DFT results

BaMnP₂O₇ (P1̄) | PBEsol | maximum spin magnetic moment on a single atom 4.221 Bohr magnetons
InCdTiCl6 (P312), (11-20) surface, 9.9 Å film | HSE06 | maximum spin magnetic moment on a single atom 0.870 Bohr magnetons
Rb2RuCl5Br (I4mm), (100) surface, 7.0 Å film | r2SCAN | maximum spin magnetic moment on a single atom 1.453 Bohr magnetons
Sr₄In₈O₁₅N (Pm) | r2SCAN+rVV10 | maximum spin magnetic moment on a single atom 0.572 Bohr magnetons
CsVSSe₂ (P1̄), (100)-oriented surface, film 10.9 angstroms in thickness | PBEsol | maximum spin magnetic moment on a single atom 0.710 Bohr magnetons | density of states N(E) averaged over approximately EF ± 0.2 eV 0.235 states/eV per atom | spin polarisation of the electronic states near the Fermi level -39.23 %
alpha-nickel(II) molybdate (C2/m) | optB88-vdW | maximum spin magnetic moment on a single atom 1.524 Bohr magnetons; vs experiment: ordered moment = 1.62 μB (for Ni, 1.5 K, neutron powder diffraction)
huntite-type DyAl₃B₄O₁₂ | PBEsol+U | maximum spin magnetic moment on a single atom 4.862 Bohr magnetons
Mo₂VSe₆ (Cm), 2D form, thickness 1 layer | HSE06 | maximum spin magnetic moment on a single atom 1.333 Bohr magnetons
grattarolaite (Fe₃PO₇) (R3m) | r2SCAN (remark: not the ground state) | maximum spin magnetic moment on a single atom 4.167 Bohr magnetons; vs experiment: ordered moment = 4.3 μB (rhombohedral, non-centrosymmetric, powder, for Fe)
V6WO12 (R-3) | HISS | maximum spin magnetic moment on a single atom 1.661 Bohr magnetons
mcbirneyite (copper(II) orthovanadate) | r2SCAN+rVV10 | maximum spin magnetic moment on a single atom 0.691 Bohr magnetons
GdSeO₃Cl (Pnma), F on the O site (F_O) (2-fold site), 1 out of 12 | PBEsol | maximum spin magnetic moment on a single atom 6.854 Bohr magnetons
Mn₆Co₅Pt (Immm), (001)-oriented surface, film 18.2 angstroms in thickness | HISS | maximum spin magnetic moment on a single atom 4.155 Bohr magnetons
LiNbFeSn (F4̄3m), (110)-oriented surface, film 8.6 angstroms in thickness | r2SCAN | maximum spin magnetic moment on a single atom 2.491 Bohr magnetons
wolframite-type zinc molybdenum oxide, Re on the Zn site (Re_Zn), 1 out of 4 | DSH (remark: doubtful: differences from other cells or methods may come from unequal k-meshes, smearings or other settings) | maximum spin magnetic moment on a single atom 2.426 Bohr magnetons
Mg₁₅AuC₂₄ (Cm) | PBEsol (remark: doubtful: the moment doesn't fit the electron count, so bands are partly filled on this k-mesh) | maximum spin magnetic moment on a single atom 0.133 Bohr magnetons